Formula	Symmetry	Case	Functional	Remark	Result	experiment
Ti5Ir	Cmmm	-	DFT (r2SCAN)	-	electronic density of states near the Fermi level (within about 0.2 eV) 1.470 states/eV per atom	-
CdMgSSe	P6_3mc	-	DFT (r2SCAN)	without LO-TO splitting	highest-frequency Γ mode without LO–TO splitting 344 cm^-1	-
B8 MgTe	-	(11-20) in-plane biaxial strain of +3%, no out-of-plane cell relaxation	TASK	-	theoretical Eg^dir 3.923 eV	unstrained MgTe (F-43m): band gap = 3.5 eV (quoted in the Experimental column of Table 1)
InMgRhTi	F-43m	-	DFT (r2SCAN)	-	formation energy -0.5 eV/atom	-
ZrO2	P42/nmc	-2% biaxial strain in the (100) plane	GW (G0W0 from PBEsol)	-	theoretical Eg^dir 5.655 eV	ZrO2 (tetragonal, P42/nmc): smallest direct gap = 5.87 eV (film, nanostructure, 5 nm layers in Al2O3 nanolaminate, Al2O3 absorption subtracted, optical transmission and reflection)
Mg5STe4	R3m	-	r2SCAN+rVV10	-	hole effective mass (harmonic mean over directions) 0.543 mₑ	-
YPtSb	F-43m	-0.75% uniaxial strain along [111]	DFT (PBEsol)	-	average volume per atom 23 Å³ per atom	unstrained YPtSb (F-43m): volume = 23.05 Å³/atom (diffraction)
TiVZr2	F-43m	-	OFR2	doubtful	theoretical bandgap 0.0 eV	-
AgCl3Na2	Immm	(001) plane strained biaxially by -2%	hybrid DFT (HSE06)	-	theoretical bandgap 3.9 eV	-
WNi4	I4/m	+2% uniaxial strain along [100]	DFT (r2SCAN)	-	c-axis lattice parameter 3.484 Å; density 12.18 g/cm^3; mean distance to the closest neighbouring atom 2.490 Å; shortest Ni–neighbor distance in the first coordination shell 2.487 Å; distance from Ni to its farthest first-shell neighbor 2.577 Å; average transverse strain -0.718 %	unstrained WNi4 (D1a, I4/m): a = 5.74, c = 3.56 Å
Sr2Ag2Al	Immm	-	HSE12s	without LO-TO splitting	highest-frequency Γ mode without LO–TO splitting 214 cm^-1	-
CaYPd4Mg2	P-6m2	-	DFT (r2SCAN)	-	ab-plane electron-phonon resistivity at 300 K 10.23 μΩ cm; ρph(300 K) along c 15.71 μΩ cm; electron-phonon coupling constant λ 0.207; electronic MFP λe (T = 300 K) 13.32 nm	-
Cd4ZnTe5	Imm2	-	DFT (PBEsol)	-	shear sound speed (polycrystalline) 1.636 km/s; Debye temperature (elastic) 170.8 K	-
Au2BaPd3	P6/mmm	-	hybrid DFT (HSE06)	-	electronic density of states near the Fermi level (within about 0.2 eV) 0.310 states/eV per atom	-
Ag2BiGaS4	I-4	-	hybrid DFT (HSE06)	-	formation energy -0.4 eV/atom	-
GaIn2P3	I-4m2	2 GPa	DFT (r2SCAN)	-	wavenumber of the lowest-lying optical phonon at the Brillouin zone centre (negative if imaginary) 65.75 cm^-1; average lattice thermal conductivity at 300 K 44.75 W m-1 K-1; κL perpendicular to c at 300 K 48.84 W m-1 K-1; Tr(κL)/3 at 300 K with zero isotopic mass variance 45.92 W m-1 K-1	-